## KTl2MoF6 (No. 225)
r²SCAN+U results
cell volume per atom: 18.6 Å^3/atom
experiment: volume = 18.09 Å³/atom (diffraction)

## CaZnO2 (No. 62)
DFT-r2SCAN results
cell volume per atom: 11.9 Å^3/atom

## KYS2 (No. 166)
r²SCAN+rVV10 results
cell volume per atom: 25.5 Å^3/atom
experiment: volume = 25.54 Å³/atom (293 K, diffraction)

## K2PdAs2 (No. 63)
r²SCAN+rVV10 results
cell volume per atom: 27.4 Å^3/atom

## MnI2 (No. 164)
r²SCAN+U+rVV10 results
cell volume per atom: 33.9 Å^3/atom

## Pt2AlCrO8 (Immm)
DFT-r2SCAN results
cell volume per atom: 10.0 Å^3/atom

## CaIn2Se4 (No. 66)
r²SCAN+rVV10 results
cell volume per atom: 27.3 Å^3/atom

## AgB3O5 (No. 33)
DFT-r2SCAN results
cell volume per atom: 9.3 Å^3/atom

## ReTe2 (No. 2)
r²SCAN+rVV10 results
cell volume per atom: 26.0 Å^3/atom

## CsNiPdF5 (No. 74)
r²SCAN+U results
cell volume per atom: 16.1 Å^3/atom

## double perovskite Sr2TbRuO6
DFT-r2SCAN results
cell volume per atom: 13.8 Å^3/atom
experiment: volume = 13.80 Å³/atom (diffraction)

## Y3Sc2Al3O12 garnet
DFT-r2SCAN results
cell volume per atom: 11.7 Å^3/atom
experiment: volume = 11.55 Å³/atom (diffraction)